Calculated properties

HSE03 gives a sheet of Hf4ZrSe8Te2 (space group Cm) (2 layers) a computed direct band gap of 0.314 eV.

PBEsol gives HfTiNi2Si2 (space group R3m, #160) a computed direct band gap of 1.023 eV.

LDA gives MgBe2Se3(010) (space group Cc, #9) (11.5 Å thin film) a computed direct band gap of 3.045 eV.

PBEsol gives CdZnSSe(100) (space group Pmn21, #31) (4.0 Å thin film) a computed direct band gap of 2.524 eV. Experiment gives Cd0.5Zn0.5S0.5Se0.5 (wurtzite, P63mc) a band gap of 2.43 eV (film, 300 K, optical transmission).

HISS+SOC predicts that Cs5CuBi2(11-20) (space group R-3m, #166) (9.7 Å thin film) (remark: doubtful: the gap is so narrow that the bands may be crossed or inverted) has a computed direct band gap of 0.147 eV.

HISS predicts that anticotunnite lithium sulfide(010) (5.6 Å thin film) has a computed direct band gap of 4.418 eV.

HISS predicts that InAlS3 (space group Cmc21, #36) has a computed direct band gap of 3.724 eV and a harmonic mean of the directional hole effective masses of 0.970 m_e.

LDA gives SnGe3Se3Te(11-20) (space group R3m, #160) (8.1 Å thin film) a computed direct band gap of 0.863 eV.

r²SCAN predicts that Ba2SrWO6 (space group C2/m) has a computed direct band gap of 3.456 eV.

HISS predicts that Y3ScC2Se2(11-20) (space group P3m1, #156) (7.3 Å thin film) has a computed direct band gap of 2.132 eV.

HISS+SOC predicts that the (010) facet of GaNbO4 (gallium niobate) (space group P2/c, #13) (16.7 Å thin film) has a computed direct band gap of 5.345 eV.

HSE12 predicts that the (010) surface of Sc3MoN4 (space group P2/c) (12.4 Å film) has a computed direct band gap of 0.461 eV.

r²SCAN+SOC gives TaOsSb (space group F-43m) a computed direct band gap of 1.792 eV.

HISS gives the (100) surface of Ruddlesden-Popper Sr2TiO4 (space group I4/mmm) (5.8 Å film) a computed direct band gap of 4.188 eV.

TM predicts that Cs3IrH6(110) (space group Fm-3m, #225) (12.7 Å thin film) has a computed direct band gap of 1.533 eV.

PBEsol gives InGa2Al2P5 (space group I-4m2, #119) a computed direct band gap of 1.232 eV.